[DFT (LDA)] ordered ZrGe0.5Si0.5O4 (I-4, tetragonal): computed VBM–CBM gap = 3.9 eV
[WC] AlB2-type titanium diboride (P6/mmm, hexagonal): computed VBM–CBM gap = 0.0 eV; vs measured: band gap = 0 eV (a metal, no gap)
[LAK] NbSnSe2S2 (P2/m, monoclinic): computed VBM–CBM gap = 0.0 eV
[revPBE+D3(BJ)] Cu3Sn (P63/mmc, hexagonal): computed VBM–CBM gap = 0.0 eV; vs measured: Cu3Sn (Cmcm): band gap = 0 eV (metallic, no gap)
[HSE06@PBE] Sb2S3 (antimony trisulfide) (R-3m, rhombohedral): computed VBM–CBM gap = 0.6 eV; vs measured: Sb2S3 (Pnma): band gap = 1.7 eV (0 K)
[revPBE] BiSb (Pm-3m): computed VBM–CBM gap = 0.0 eV
[HSE06@PBE] 2H-WTe2 (P63/mmc), sheet, 3 layers: computed VBM–CBM gap = 1.3 eV; vs measured: WTe2 (1T', 6-layer polytype): band gap = 0.06 eV (quantum spin Hall monolayer on bilayer graphene/6H-SiC, scanning tunneling spectroscopy)
[DFT-PBE] Mn2V2O7 (C2/m), (010) surface, 12.8 Å film: computed VBM–CBM gap = 0.0 eV; vs measured: bulk Mn2V2O7 (beta, monoclinic thortveitite-like, C2/m): band gap = 1.75 eV (powder, UV-vis diffuse reflectance)